## BN (boron nitride) in P6̄m2
rev-vdW-DF2 results
theoretical density: 3.488 g/cm3
average nearest-neighbor distance ⟨d_NN⟩: 1.812 Å
a-axis length: 2.472 Å
length of lattice vector c: 2.232 Å
minimum pair distance r_min around B sites: 1.812 Å
measured: BN (c-BN, F-43m): density 3.487 g/cm³ (298 K)

## L10 PtZn in P4/mmm
GGA-PBEsol results
theoretical density: 15.46 g/cm3
average nearest-neighbor distance ⟨d_NN⟩: 2.655 Å
a-axis length: 2.836 Å
length of lattice vector c: 3.478 Å
⟨d⟩ from the Pt site to its 12 NNs: 2.715 Å
measured: a = 2.864, c = 3.51 Å (diffraction)

## SbNbCl₈ in Cmmm
PBE+D3(BJ) results
theoretical density: 3.079 g/cm3
average nearest-neighbor distance ⟨d_NN⟩: 2.393 Å
a-axis length: 7.257 Å
length of lattice vector b: 9.939 Å
length of lattice vector c: 7.452 Å
average Cl-site bond length (first coordination sphere): 2.394 Å

## In4PO4Cl in C2/m
GGA-PBE results
theoretical density: 5.306 g/cm3
average nearest-neighbor distance ⟨d_NN⟩: 2.260 Å
a-axis length: 12.76 Å
length of lattice vector b: 3.645 Å
length of lattice vector c: 8.388 Å
β angle of the conventional unit cell: 108.9 °

## Zn2HfTiO6 in C2/m
GGA-PBE results
theoretical density: 5.905 g/cm3
average nearest-neighbor distance ⟨d_NN⟩: 1.959 Å
a-axis length: 12.66 Å
length of lattice vector b: 3.160 Å
length of lattice vector c: 6.707 Å
β angle of the conventional unit cell: 108.2 °

## Be₃C₂Ge in P6₃/mmc
GGA-PBEsol results
theoretical density: 3.968 g/cm3
average nearest-neighbor distance ⟨d_NN⟩: 1.966 Å
a-axis length: 3.064 Å
length of lattice vector c: 12.73 Å
average Be-site bond length (first coordination sphere): 1.948 Å

## MnIrPt₄Al₂ in R3̄m
GGA-PBEsol results
theoretical density: 15.46 g/cm3
average nearest-neighbor distance ⟨d_NN⟩: 2.548 Å
a-axis length: 4.287 Å
length of lattice vector c: 21.90 Å
⟨d⟩ from the Ir site to its 14 NNs: 2.843 Å

## CsCl-type CaHg
GGA-PBEsol results
theoretical density: 7.757 g/cm3
average nearest-neighbor distance ⟨d_NN⟩: 3.223 Å
a-axis length: 3.721 Å
⟨d⟩ from the Ca site to its 8 NNs: 3.223 Å
measured: a = 3.75 Å (cubic)